First-principles data

Crystal	Symmetry	Case	experiment	Functional	Remark	Electron effective mass [m0]
rock-salt MgS	Fm-3m	-	-	DFT-PBEsol	-	0.34
Sc3AlN4	I4/mmm	+1% biaxial strain in the (001) plane	-	optB88-vdW	-	0.25
HgZnS2	P3m1	-	-	DFT-PBEsol	-	0.06
B₂AsSb	R3m	P = 4 GPa	-	DFT (LDA)	-	0.30
ordered Cd₀.₅Zn₀.₅S	P4̄m2	-	-	DFT-PBE	-	0.15
fluorite-type barium fluoride	-	uniaxially strained by +3% along [110], zero transverse strain	-	DFT (LDA)	-	0.48
zinc-blende cadmium telluride	F4̄3m	-	electron mass 0.096 m_e	PBE+D3(BJ)	-	0.06
BeZnS2	P-4m2	-0.5% uniaxial strain along [100]	-	DFT-PBEsol	-	0.40
zinc-blende InP	F-43m	-	electron mass 0.077 m_e (zincblende, 300 K)	revPBE	-	0.03
zinc-blende BP	F-43m	-	electron mass 0.67 m_e (zincblende, 300 K)	DFT-PBEsol	-	0.31
GaBNP	P3m1	biaxially strained by +3.6% in the (0001) plane	-	DFT-PBEsol	doubtful: the gap is so narrow that the bands may be inverted	0.22
Pb2MoWO8	I-4	-	-	vdW-DF2	-	1.27
ScInN2	R-3m	-	-	PW91	-	0.71
zinc-blende AlP	F-43m	-1% uniaxial strain along [001]	-	DFT-PBE	doubtful: the result may have an error that comes from the set-up or the analysis	0.34
beta-cristobalite silicon dioxide	I4̄2d	P = 2 GPa	SiO2 (amorphous): electron mass 0.5 m_e (film, tunnelling effective mass, thermally grown thin oxide, Fowler-Nordheim tunnelling)	mBJ	-	0.62
AgPN₂	I4̄2d	-	-	DFT-PBEsol	-	0.46
Cs₂Sb₂Al₂O₇	P3̄m1	-	-	r2SCAN+rVV10	-	0.69
BiMgK	P4/nmm	-	-	DFT-PBE	-	0.06
Li6BiSb	Pmmn	2 + 2 superlattice	-	DFT-PBEsol	doubtful	0.36
ScYGaN3	P3m1	-	-	DFT (r2SCAN)	-	0.38
ZrSiC2	R3m	-	-	GLLB-SC	-	0.60
sphalerite-type cadmium selenide	-	-	CdSe (F-43m): electron mass 0.119 m_e (film, doped, 10.5 nm, 4.2 K, cyclotron resonance)	rSCAN	-	0.09
3C-SiC	F-43m	+3% biaxial strain in the (110) plane, other dimensions held	unstrained SiC (zincblende, F-43m): electron mass 0.31 m_e	revPBE+D3	-	0.31
c-boron arsenide	-	-	-	LDA (VWN)	-	0.29